Simulation summary

[revPBE] tetragonal silver gallium sulfide: compressional wave velocity v_p = 4.30 km s⁻¹, transverse sound velocity = 2.18 km s⁻¹, T_D = 254 K; vs measured: Debye temperature 255 K (T -> 0 K)
[PBE+D3] zinc tungstate (#13): compressional wave velocity v_p = 5.23 km s⁻¹, transverse sound velocity = 2.54 km s⁻¹, T_D = 376 K
[r²SCAN+rVV10] 1T-nickel ditelluride: compressional wave velocity v_p = 3.44 km s⁻¹, transverse sound velocity = 1.87 km s⁻¹, T_D = 208 K
[PBE] thulium nickel borocarbide (#139): compressional wave velocity v_p = 5.92 km s⁻¹, transverse sound velocity = 3.02 km s⁻¹, T_D = 451 K; vs measured: TmNi2B2C (phase not stated): Debye temperature 320 K (1.5 to 400 K, calorimetric, specific heat)
[PBE] chalcopyrite copper gallium diselenide: compressional wave velocity v_p = 4.30 km s⁻¹, transverse sound velocity = 2.32 km s⁻¹, T_D = 270 K; vs measured: Debye temperature 262 K (calorimetric, specific heat)
[PBE] rhombohedral Bi2Se3 (R-3m): compressional wave velocity v_p = 1.77 km s⁻¹, transverse sound velocity = 1.06 km s⁻¹, T_D = 69.3 K; vs measured: Debye temperature 180 K
[vdW-DF3-opt2] C2CoLu (#38): compressional wave velocity v_p = 5.83 km s⁻¹, transverse sound velocity = 3.31 km s⁻¹, T_D = 485 K; vs measured: Debye temperature 444 K (orthorhombic CeNiC2-type, calorimetric, low temperature specific heat)
[rev-vdW-DF2] body-centered cubic vanadium: compressional wave velocity v_p = 5.93 km s⁻¹, transverse sound velocity = 2.07 km s⁻¹, T_D = 282 K; vs measured: longitudinal speed of sound 6023 m/s (293 K), transverse speed of sound 2780 m/s (bcc), Debye temperature 380 K (calorimetric, low-temperature limit)
[vdW-DF-cx] 1T-chromium ditelluride (#164): compressional wave velocity v_p = 3.26 km s⁻¹, transverse sound velocity = 1.77 km s⁻¹, T_D = 199 K
[r²SCAN+rVV10] Cl2Cu3H6MgO6 (#164): compressional wave velocity v_p = 5.16 km s⁻¹, transverse sound velocity = 2.92 km s⁻¹, T_D = 435 K
[optB88-vdW] B2 InPd: compressional wave velocity v_p = 3.75 km s⁻¹, transverse sound velocity = 1.56 km s⁻¹, T_D = 198 K
[AM05] θ-Al13Fe4 (#12): compressional wave velocity v_p = 7.78 km s⁻¹, transverse sound velocity = 4.53 km s⁻¹, T_D = 619 K
[RPBE] zincblende aluminum arsenide: compressional wave velocity v_p = 5.75 km s⁻¹, transverse sound velocity = 3.36 km s⁻¹, T_D = 381 K; vs measured: longitudinal speed of sound 5.7 km/s (approximate, derived from GaAs/AlAs superlattice line frequencies with elastic model, along growth axis, Raman folded acoustic phonons), Debye temperature 417 K (cubic, 300 K)
[revPBE] Ca3Al2Si3O12 (Ia-3d): compressional wave velocity v_p = 8.82 km s⁻¹, transverse sound velocity = 5.19 km s⁻¹, T_D = 772 K; vs measured: longitudinal speed of sound 9.331 km/s (295 K, Voigt-Reuss-Hill average of measured elastic constants), transverse speed of sound 5.43 km/s (grossular (garnet)), Debye temperature 824 K (grossular garnet, 300 K)
[rVV10] galena (lead sulfide) (#225): compressional wave velocity v_p = 3.65 km s⁻¹, transverse sound velocity = 2.05 km s⁻¹, T_D = 218 K; vs measured: longitudinal speed of sound 3.77 km/s (galena, mean value for mineral), transverse speed of sound 1900 m/s (300 K, ultrasonic pulse-echo), Debye temperature 227 K (cubic, single crystal)
[r2SCAN] diiron arsenide (#129): compressional wave velocity v_p = 4.60 km s⁻¹, transverse sound velocity = 2.08 km s⁻¹, T_D = 288 K; vs measured: Debye temperature 296 K (polycrystal, calorimetric, low-temperature specific heat)
[SCAN] wurtzite zinc oxide: compressional wave velocity v_p = 6.16 km s⁻¹, transverse sound velocity = 2.86 km s⁻¹, T_D = 420 K; vs measured: longitudinal speed of sound 6.37 km/s (303 K), transverse speed of sound 2.945 km/s (300 K), Debye temperature 416 K (wurtzite, extrapolated to 0 K)
[vdW-DF3-opt2] nickel orthotellurate (#146): compressional wave velocity v_p = 6.59 km s⁻¹, transverse sound velocity = 3.40 km s⁻¹, T_D = 518 K
[vdW-DF-cx] marcasite-type FeSe2 (Pnnm): compressional wave velocity v_p = 6.02 km s⁻¹, transverse sound velocity = 3.68 km s⁻¹, T_D = 476 K; vs measured: Debye temperature 366 K (calorimetric, near 0 K, from T^3 law)
[r2SCAN] monoclinic copper germanium sulfide (#9): compressional wave velocity v_p = 5.43 km s⁻¹, transverse sound velocity = 2.88 km s⁻¹; vs measured: longitudinal speed of sound 5.66 km/s (298 K, ultrasonic)
[RPBE] Rh3Ti (#221): compressional wave velocity v_p = 6.09 km s⁻¹, transverse sound velocity = 3.46 km s⁻¹, T_D = 466 K; vs measured: Debye temperature 526 K (calorimetric)
[BEEF-vdW] fluorite-type lead fluoride: compressional wave velocity v_p = 3.50 km s⁻¹, transverse sound velocity = 1.73 km s⁻¹, T_D = 218 K; vs measured: longitudinal speed of sound 3.43 km/s (fluorite, polycrystal), transverse speed of sound 1.72 km/s (fluorite, polycrystal), Debye temperature 225 K (cubic, single crystal)
[optB86b-vdW] B1 silver bromide: compressional wave velocity v_p = 3.04 km s⁻¹, transverse sound velocity = 1.24 km s⁻¹, T_D = 141 K; vs measured: longitudinal speed of sound 3.06 km/s (low temperature, LA phonon velocity near zone centre), Debye temperature 140 K (calorimetric)
[rVV10] C15 HfZn2: compressional wave velocity v_p = 4.29 km s⁻¹, transverse sound velocity = 2.37 km s⁻¹, T_D = 307 K; vs measured: Debye temperature 289 K (cubic Laves phase, MgCu2 type, polycrystal, calorimetric, at 0 K, zero field)
[optB88-vdW] CsCl-type cesium bromide: compressional wave velocity v_p = 2.63 km s⁻¹, transverse sound velocity = 1.52 km s⁻¹, T_D = 148 K; vs measured: longitudinal speed of sound 2.464 km/s (CsCl structure, polycrystal, derived from elastic constants and density, VRH average), transverse speed of sound 1.408 km/s (CsCl type, single crystal, 298 K, Hill average of single-crystal constants, ultrasonic pulse), Debye temperature 125 K (from measurements near half the Debye temperature)
[revTPSS] chalcopyrite copper indium telluride: compressional wave velocity v_p = 3.52 km s⁻¹, transverse sound velocity = 1.81 km s⁻¹, T_D = 193 K; vs measured: longitudinal speed of sound 3.516 km/s (polycrystal, 295 K, ultrasonic pulse-echo), transverse speed of sound 1.85 km/s (at room temperature, by ultrasonic pulse-echo, on a polycrystal), Debye temperature 195 K (chalcopyrite)
[rev-vdW-DF2] zincblende indium antimonide: compressional wave velocity v_p = 3.42 km s⁻¹, transverse sound velocity = 1.87 km s⁻¹, T_D = 187 K; vs measured: longitudinal speed of sound 3.59 km/s (293 K), transverse speed of sound 1.91 km/s (293 K), Debye temperature 202 K
[BLYP] Li2Pd3B (P4332): compressional wave velocity v_p = 4.42 km s⁻¹, transverse sound velocity = 1.82 km s⁻¹, T_D = 251 K; vs measured: Debye temperature 230 K (polycrystal, calorimetric, normal-state specific heat below 3 K)
[r²SCAN+D3] CaFe4Sb12 (Im-3): compressional wave velocity v_p = 4.56 km s⁻¹, transverse sound velocity = 2.76 km s⁻¹, T_D = 320 K
[AM05] wurtzite beryllium oxide (#186): compressional wave velocity v_p = 11.8 km s⁻¹, transverse sound velocity = 7.15 km s⁻¹, T_D = 1234 K; vs measured: longitudinal speed of sound 12.157 km/s (wurtzite, 298 K, Hill average from single-crystal constants, ultrasonic pulse), transverse speed of sound 7.345 km/s (bromellite, polycrystal, 298 K, ultrasonic interferometry), Debye temperature 1200 K (calorimetric, from low-temperature specific heat)
[LAK] cubic gallium phosphide: compressional wave velocity v_p = 6.32 km s⁻¹, transverse sound velocity = 3.74 km s⁻¹, T_D = 445 K; vs measured: longitudinal speed of sound 6.33 km/s, transverse speed of sound 3.75 km/s, Debye temperature 460 K (cubic)
[r2SCAN] corundum-type V2O3 (R-3c): compressional wave velocity v_p = 7.97 km s⁻¹, transverse sound velocity = 4.25 km s⁻¹, T_D = 657 K; vs measured: longitudinal speed of sound 7.517 km/s (α-Al2O3 type (trigonal), single crystal, 273 K, Hill average, ultrasonic pulse), transverse speed of sound 4.058 km/s (α-Al2O3 type (trigonal), single crystal, 273 K, Hill average, ultrasonic pulse), Debye temperature 621.3 K (α-Al2O3 type (trigonal), single crystal, 273 K, from elastic constants, from Hill average moduli, ultrasonic pulse)